DFT results

Task: estimate the WC result for O3-sodium cobalt oxide (R-3m) (+3% strain along [1-100], no Poisson relaxation).
Answer: E_strain 8.004 meV/atom and applied uniaxial stress (σ > 0 for tension) 8.994 GPa

Task: estimate the DFT (PBEsol) result for ReFe2Si (Fm-3m).
Answer: magnetic moment per atom 0.65 μB/atom

Q: What does HSE06 hybrid DFT give for ordered Mg0.75Zn0.25O (P3m1)?
A: The theoretical band gap is 3.73 eV.

Task: estimate the DFT (PBE) result for niobium monoarsenide (P63/mmc).
Answer: theoretical density 7.887 g/cm^3, mean nearest-neighbour (NN) spacing 2.639 Å, unit-cell edge length a 3.403 Å, lattice parameter c 7.047 Å and shortest Nb–X distance (X any atom) 2.639 Å
Measurements on NbAs (tetragonal, I41md) find a density of 7.93 g/cm³.

Q: What does optB88-vdW give for β-trilithium antimonide?
A: The volume is 17.5 Å3/atom.
In experiments on it, the volume is 17.75 Å³/atom (diffraction).

Task: estimate the DFT (PBEsol) result for Ta3Ru2 (P4/mmm).
Answer: unit-cell edge length a 3.185 Å, lattice parameter c 15.68 Å, theoretical density 15.56 g/cm^3, mean nearest-neighbour (NN) spacing 2.736 Å, shortest Ta–X distance (X in the first shell) 2.713 Å and longest center-to-vertex distance in the Ta coordination polyhedron 3.287 Å

Q: What does MACE-MPA-0 (machine-learned potential) give for Nb3Co3GeSi2 (P-6) (remark: without LO-TO splitting)?
A: The maximum zone-center phonon frequency (no LO-TO splitting) is 410 1/cm.

Q: What does DFT (PBE) give for fcc elemental ruthenium (remark: doubtful: it includes the strain energy of another functional's geometry)?
A: The energy relative to hcp is 120.9 meV/atom.

Q: What does r2SCAN meta-GGA give for PbSc2B2O7 (R32) (-2% uniaxial strain along [0001])?
A: The E_strain is 1.505 meV/atom and the applied uniaxial stress (σ > 0 for tension) is -1.312 GPa.

Q: What does DFT (PBE) give for a sheet of Zn2In2S5 (+3% biaxial strain in its plane)?
A: The E_strain is 11.16 meV/atom and the average in-plane stress σ_2D (+ tensile, − compressive) is 4.360 N/m.

Task: estimate the DFT (PBEsol) result for a two-dimensional (2D) nanosheet of lead(II) selenite (+1.5% in-plane biaxial strain).
Answer: mean nearest-neighbour (NN) spacing 1.832 Å, geometric thickness (center to center of the outermost atoms) 2.510 Å, shortest Se–X distance (X in the first shell) 1.678 Å and longest center-to-vertex distance in the Se coordination polyhedron 1.746 Å

Q: What does DFT (PBEsol) give for h-scandium(III) nitride (P63/mmc)?
A: The wavenumber of the lowest-lying optical phonon at the Brillouin zone centre (negative if imaginary) is 239.8 1/cm.

Q: What does DFT (PBEsol) give for Co3Au3Sn2 (P-6m2) (-1.5% (0001) biaxial strain)?
A: The (0001) out-of-plane strain is 1.629 %.

Q: What does GFN1-xTB (tight binding) give for hcp copper (P63/mmc) (+1% (11-20) biaxial strain)?
A: The E_strain is 0.670 meV/atom and the average of the two in-plane principal stresses (tension taken as positive) is 0.915 GPa.

Task: estimate the DFT-LDA result for PbSiGe2 (F-43m) (remark: doubtful: it includes the strain energy of another functional's geometry).
Answer: ΔE relative to the P-4m2 configuration 20.11 meV/atom

Q: What does revTPSS give for Y3AlO6 (R3)?
A: The theoretical band gap is 4.71 eV.

Task: estimate the MEAM (force field) result for B2 CuPd (Pm-3m) (+1% (001) biaxial strain).
Answer: E_strain 0.346 meV/atom and average of the two in-plane principal stresses (tension taken as positive) 0.468 GPa

Task: estimate the DFT (PBEsol) result for LaYAl2O6 (R32).
Answer: wavenumber of the lowest-lying optical phonon at the Brillouin zone centre (negative if imaginary) -87.81 1/cm and average high-frequency dielectric constant 4.497

Q: What does HSE06@PBE give for ordered Hf0.5Zr0.5O2 (Pc) (uniaxial strain ε = +2% along [010])?
A: The theoretical band gap is 5.85 eV.

Q: What does TPSS give for WC-type niobium(III) nitride (+2% strain along [0001], no Poisson relaxation)?
A: The electronic DOS in a window of about ±0.2 eV centered on the Fermi energy is 0.093 states/eV per atom.

Q: What does rev-vdW-DF2 give for FeNiBr4 (C2/m) (in the FeNiCl4 lattice)?
A: The electronic DOS in a window of about ±0.2 eV centered on the Fermi energy is 0.775 states/eV per atom, the spin polarisation in the vicinity of the Fermi level is -91.91 % and the largest local spin magnetic moment μ_spin is 3.436 μB.

Task: estimate the DFT (PBE) result for CuMnO2 (P-1) (P = 4.5 GPa) (remark: doubtful).
Answer: harmonic mean of the directional hole effective masses 3.627 m_0

Task: estimate the DFT (PBEsol) result for fluorite-type tin(IV) oxide.
Answer: volume 11.0 Å3/atom
Experimentally, SnO2 (P42/mnm) has a volume of 11.92 Å³/atom (diffraction).

Q: What does DFT (PBEsol) give for ordered AlP0.25As0.5Sb0.25 (Pmm2)?
A: The wavenumber of the lowest-lying optical phonon at the Brillouin zone centre (negative if imaginary) is 64.77 1/cm.

Task: estimate the GFN1-xTB (tight binding) result for diamond (carbon) (+1% (001) biaxial strain).
Answer: E_strain 4.089 meV/atom and average of the two in-plane principal stresses (tension taken as positive) 11.61 GPa

Task: estimate the rev-vdW-DF2 result for WSnSe4 (P-6m2).
Answer: wavenumber of the lowest-lying optical phonon at the Brillouin zone centre (negative if imaginary) 20.62 1/cm

Q: What does DFT (PBE) give for Nb3Mo3CoAg (R3) (+0.75% (0001) biaxial strain)?
A: The (0001) out-of-plane strain is -0.914 %.

Q: What does DFT (PBEsol) give for Ni2Cu (I4/mmm) (+2% (001) biaxial strain)?
A: The volume is 10.8 Å3/atom.

Q: What does DFT (PBEsol) give for CdHg2Te3 (Imm2) (-2% (010) biaxial strain)?
A: The unit-cell edge length a is 4.519 Å, the lattice parameter b is 14.08 Å, the lattice parameter c is 6.368 Å, the theoretical density is 7.348 g/cm^3, the mean nearest-neighbour (NN) spacing is 2.795 Å and the shortest Te–X distance (X in the first shell) is 2.789 Å.

Task: estimate the DFT (PBEsol) result for Si2GeSn (P-4m2) (-2.4% biaxial strain in the (001) plane) (remark: doubtful: the gap is so narrow that the bands may be crossed or inverted).
Answer: theoretical band gap 0.09 eV

Q: What does DFT (PBE) give for CrFeAl2Ge2 (P-4m2) (+2% (100) biaxial strain)?
A: The magnetic moment per atom is 0.50 μB/atom.

Task: estimate the DFT (PBE) result for Hf2RuN3 (I4/mmm).
Answer: theoretical density 12.28 g/cm^3, mean nearest-neighbour (NN) spacing 2.156 Å, unit-cell edge length a 3.179 Å, lattice parameter c 13.39 Å and average distance from the Ru site to its 6 nearest neighbors 2.249 Å